DFT results

Formula & Symmetry & Theory & Result & experiment \\
\hline
Y5ZrIr6 & Cmmm & r²SCAN & states at the Fermi level 0.36 per eV per atom & - \\
Ca2Ag3Al5 & P-4m2 & r²SCAN & interband ε2 (3 eV) 10; interband ε2 (5 eV) 3.6 & - \\
Rh2MgSi2 & I4/mmm & r²SCAN & nearest neighbours (Si–Si) 2.35 Å; nearest neighbours (Rh–Si) 2.36 Å; nearest neighbours (Mg–Si) 3.07 Å & - \\
GaNa3B4O9 & P21/m & r²SCAN & volume 11 Å³/atom & volume 10.63 Å³/atom (293 K, diffraction) \\
Na2B2S5 & Pnma & r²SCAN & energy of formation -0.8 eV/atom & - \\
PtHf2Si2 & P4/mbm & r²SCAN & calculated band gap with spin-orbit coupling 0.00 eV & - \\
In6Mg6Ba & Immm & r²SCAN & volume 25 Å³/atom & - \\
Al11CrY & C2/m & r²SCAN & states at the Fermi level per eV per atom of its element (Y 4d) 0.61; states at the Fermi level per eV per atom of its element (Cr 3d) 0.94; states at the Fermi level per eV per atom of its element (Al 3p) 0.20 & - \\
BaY4S6 & Cmcm & r²SCAN & resistivity times mean free path along worst axis 217 ×10⁻¹⁶ Ω m² & - \\
SrAm2(PO4)2 & R-3m & r²SCAN & field gradient Vzz (Sr) -10.2 ×10²¹ V/m²; field gradient's asymmetry (Sr) 0.00; quadrupole coupling size (Sr) 75.1 MHz; highest NQR line (Sr) 12.5 MHz; field gradient Vzz (P) -1.03 ×10²¹ V/m²; field gradient's asymmetry (P) 0.00 & - \\
Ti2Nb4Zn3C3 & C2/c & r²SCAN & mean Bader basin volume (Ti) 9.7 Å³; mean Bader basin volume (Nb) 14.3 Å³; mean Bader basin volume (Zn) 19.5 Å³; mean Bader basin volume (C) 11.7 Å³ & - \\
MnLi5N4 & Pmmn & r²SCAN & nearest neighbours (Mn–N) 1.69 Å; nearest neighbours (Li–N) 2.03 Å & - \\